Simulation summary

According to r2SCAN meta-GGA, Ni3Pd5Te [Amm2] has a volume of 15.2 Å³ per atom.

Experiment gives Bi2O3 (P-421c) a volume of 16.91 Å³/atom (diffraction). According to DFT (PBEsol), bismuth(III) oxide (Bi2O3) [P31c] has a volume of 15.4 Å³ per atom.

At the r²SCAN+rVV10 level, MgRu3Sb3 [P2/m] shows a volume of 17.9 Å³ per atom.

At the r2SCAN meta-GGA level, TiFeZn2 [F-43m] shows a volume of 13.9 Å³ per atom.

At the r2SCAN meta-GGA level, RbBaNbO4 [P2_1/c] shows a volume of 19.2 Å³ per atom.

According to r²SCAN+D4, vanadium diselenide (VSe2) [Pa-3] has a volume of 20.1 Å³ per atom.

At the r²SCAN+rVV10 level, AuSn2SiAs3 [Pc] shows a volume of 22.8 Å³ per atom.

According to r2SCAN meta-GGA, BaZnSbTe4 [Pc] has a volume of 34.3 Å³ per atom.

At the r2SCAN meta-GGA level, ScFe2Sn [Fm-3m] (nonmagnetic calculation) shows a volume of 14.6 Å³ per atom.

According to r²SCAN+rVV10, TlNdTe2 [R-3m] has a volume of 35.9 Å³ per atom.

At the r2SCAN meta-GGA level, Cu2Al2O5 [C2/c] shows a volume of 9.8 Å³ per atom.

At the HSE06 hybrid DFT level, CsLaFe12O20 [F23] shows a volume of 15.2 Å³ per atom.

According to r2SCAN meta-GGA, Al2NbO5 [P-1] has a volume of 9.9 Å³ per atom.

At the r2SCAN meta-GGA level, FeInTh2PO5 [P4/nmm] shows a volume of 16.0 Å³ per atom.

At the r2SCAN meta-GGA level, Na4WO5 [C2/c] shows a volume of 11.8 Å³ per atom.

According to r2SCAN meta-GGA, ZnTa2N4 [Pnma] has a volume of 11.6 Å³ per atom.